CsYZnSe$_{3}$ [Cmcm, No. 63]; HSE06; computed band gap 3.13 eV [experiment: band gap = 2.29 eV ((001) face, optical)]
LuCd$_{4}$O(BO$_{3}$)$_{3}$ [Cm, No. 8]; B3LYP; computed band gap 3.91 eV
KI [Fm-3m], on the r2SCAN+rVV10 structure; DD-RSH-CAM with spin-orbit coupling; computed band gap 6.39 eV [experiment: band gap = 6.2 eV (rocksalt)]
PdCrO2 [R-3m]; B3LYP; incompressibility 178 GPa
magnesite (MgCO3) [R-3c]; PBE0; shear modulus (isotropic average) 68.7 GPa; polycrystalline elastic modulus E 172 GPa; ν$_{iso}$ 0.248; C$_{11}$ 260 GPa; C$_{12}$ 76.5 GPa; C$_{13}$ 57.3 GPa [experiment: shear modulus = 68 GPa (magnesite, single crystal, 298 K, isotropic average), Young's modulus = 169.7 GPa (magnesite), Poisson's ratio = 0.25, C11 = 259 GPa (magnesite, 298 K), C12 = 82.9 GPa (Brillouin spectroscopy), C13 = 58.8 GPa (magnesite, 298 K)]
chalcopyrite CuGaSe2 [I-42d]; r²SCANh; computed band gap 1.27 eV [experiment: band gap = 1.66 eV (bulk sample grown by CVD)]
TmPt$_{3}$ [Pm-3m, No. 221]; optB86b-vdW; a-axis lattice constant 4.061 Å [experiment: a = 4.04 Å (diffraction)]
CsYTe$_{3}$O$_{8}$ [R-3, No. 148], on the r2SCAN structure; DD-r²SCANH with spin-orbit coupling; computed smallest direct gap 5.72 eV
ZnCr$_{2}$Se$_{4}$ [Fd-3m, No. 227]; r²SCAN+D4; computed smallest direct gap 0.73 eV [experiment: optical gap = 1.3 eV (spinel, 298 K)]
orthorhombic PdS2 [Pbca], on the r2SCAN+rVV10 structure; HSE06 with spin-orbit coupling; computed smallest direct gap 1.73 eV
baryte (barium sulphate); LDA; E$_{f}$ -2.61 eV atom⁻¹ [experiment: formation enthalpy = -1473.2 kJ/mol (298 K)]
rhombohedral diantimony tritelluride [R-3m, No. 166]; MS2, Reuss's bound, as under hydrostatic pressure; incompressibility 2 GPa [experiment: bulk modulus = 44.8 GPa (single crystal)]
NiO [Fm-3m]; PBEsol; optical dielectric constant 22.3 [experiment: electronic permittivity = 5.7 (298 K)]
Ba2Cu3O4Cl2 [I4/mmm]; optB86b-vdW; a-axis lattice constant 5.529 Å; c 13.796 Å [experiment: a = 5.517, c = 13.808 Å (diffraction)]
spinel Tm$_{2}$CdS$_{4}$; B3LYP; average volume per atom 25.5 A^3/atom
TlHgCl$_{3}$ [Pnma, No. 62], on the r2SCAN+rVV10 structure; DD-r²SCANH with spin-orbit coupling; computed smallest direct gap 4.27 eV [experiment: band gap = 2.74 eV (single crystal, 292 K, optical absorption edge)]
franklinite (zinc iron oxide); PBE+U; highest Γ phonon frequency (with NAC) 612 1/cm
α-beryllium dihydride; HSEsol, Reuss's bound, as under hydrostatic pressure; incompressibility 27 GPa
ThSi2-type barium digermanide; PBE; average volume per atom 28.7 A^3/atom [experiment: volume = 27.93 Å³/atom (diffraction)]
LuCo$_{3}$ [R-3m, No. 166]; HSE06; E$_{f}$ -0.10 eV atom⁻¹
HfAu [P4/nmm, No. 129]; BLYP; E$_{f}$ -0.55 eV atom⁻¹
infinite-layer LaNiO$_{2}$; MS2; incompressibility 161 GPa
thallium tetrathiophosphate [Pnma, No. 62]; r²SCAN-L; a-axis lattice constant 8.915 Å; cell length b 11.002 Å; c 9.130 Å [experiment: a = 8.733, b = 10.849, c = 8.959 Å (diffraction, on the paper's own axes)]
gadolinium ferrite [Pnma, No. 62]; LDA; a-axis lattice constant 5.382 Å; cell length b 7.308 Å; c 5.090 Å [experiment: a = 5.609, b = 7.669, c = 5.349 Å (diffraction, on the paper's own axes)]
β-MnS [F-43m]; revPBE; spin magnetic moment μ$_{S}$ on the manganese atom 3.95 μ_B [experiment: ordered moment = 5 μB (β, zinc blende, for Mn)]
L12 PdCu3 [Pm-3m]; r²SCAN+D3; E$_{f}$ -0.10 eV atom⁻¹
SrB6 [Pm-3m]; SCAN; a-axis lattice constant 4.175 Å [experiment: a = 4.198 Å]
La$_{4}$InSbS$_{9}$ [P4$_{1}$2$_{1}$2, No. 92]; BLYP; a-axis lattice constant 10.716 Å; c 28.952 Å [experiment: a = 10.273, c = 28.312 Å (293 K, diffraction)]
LiMgVO$_{4}$ [Cmcm, No. 63]; HSE06; static k value 9.2 [experiment: static permittivity = 9.1 (microwave dielectric measurement)]
disodium trititanate [P2$_{1}$/m, No. 11], on the r2SCAN structure; GLLB-SC; computed band gap 5.40 eV [experiment: optical gap = 3.7 eV (pristine, undoped, UV-vis diffuse reflectance)]
CeRh$_{3}$ [Pm-3m, No. 221]; LDA; a-axis lattice constant 3.969 Å [experiment: a = 4.02 Å (Cu3Au type)]
Mo2S3 [P21/m]; r2SCAN; cell length b 3.214 Å; c 8.701 Å; β 102.56 deg